DFT results

Formula; Space group; Case; Method; Volume [Å³/atom]; experimental value
Ca2Pd2In; C2/c; -; r2SCAN; 22.9; -
ScNi4In; F-43m; -; r2SCAN; 13.3; -
NaLuO2; R-3m; -; r2SCAN; 13.1; -
Ga4GeAs2Te; I-42m; -; HSE06+D3; 23.8; -
hexalithium disilicate; P-421m; -; r2SCAN; 9.5; volume 9.68 Å³/atom (diffraction)
erbium orthoniobate; C2/c; -; r2SCAN; 12.0; -
Ba2FeUO6; Fm-3m; -; r²SCAN+U; 14.7; volume 14.61 Å³/atom (diffraction)
Gd6NiTe2; P-62m; -; r2SCAN; 27.5; -
brownmillerite-type Sr2In2O5; -; -; PBEsol; 15.4; volume 15.46 Å³/atom (diffraction)
Tl5Hg2Te5; C2/m; -; r²SCAN+rVV10; 33.8; -
Ag25Bi3O18; P-3; -; r²SCAN+rVV10; 15.6; volume 15.77 Å³/atom (diffraction)
LuCu4Al8; I4/mmm; -; r2SCAN; 14.7; -
LiInSn2Se6; Cc; -; HSEsol; 30.3; -
RbY(SeO3)2; Pnma; -; r2SCAN; 17.6; volume 17.33 Å³/atom (298 K, diffraction)
FeSbSe; P21/c; -; r²SCAN+rVV10; 17.8; -
Pd5Pt5Cu2; C2/m; -; r2SCAN; 14.6; -
Zn3Te2Se; Cc; -; r2SCAN; 26.5; -
BiScS3; R3c; -; rev-vdW-DF2; 23.7; -
YAgBi2; P4/nmm; -; r2SCAN; 26.4; -
Dy3Pd2Ga9; Immm; -; r2SCAN; 17.9; -
LaFeRhSi2; P4/nmm; nonmagnetic calculation; r2SCAN; 17.0; -
Sr4Bi2O; I4mm; -; r2SCAN; 31.8; -
Pr7Hg3; P63mc; -; r2SCAN; 33.0; -
ZnSb4O9; P2/c; -; r2SCAN; 13.2; -
SrCaMgAs2; Cmc21; -; r²SCAN+rVV10; 26.2; -
CaMgS2; R-3m; -; HSE06; 20.2; -
wurtz-stannite CZSiS; -; -; HSEsol; 17.7; volume 18.26 Å³/atom (296 K, diffraction)
Zr4CN; C2/m; -; r2SCAN; 16.8; -
TiCrAs; P-62m; -; r2SCAN; 14.9; -
PtTe; R-3m; -; r²SCAN+D4; 23.0; volume 22.65 Å³/atom (diffraction)
Y3Si4; Cmcm; -; r²SCAN+rVV10; 20.4; -
Zr3GaN; Cmcm; -; r2SCAN; 17.2; -